Calculated properties

compound & space group & experimental value & functional & mean atomic volume [Å³ per atom] \\
\hline
Cu2MgTiO4 & P2/m, monoclinic & - & r2SCAN+U & 11.4 \\
CrSb2 & C2/c, monoclinic & CrSb2 (Pnnm): volume 22.59 Å³/atom (diffraction) & r²SCAN & 25.5 \\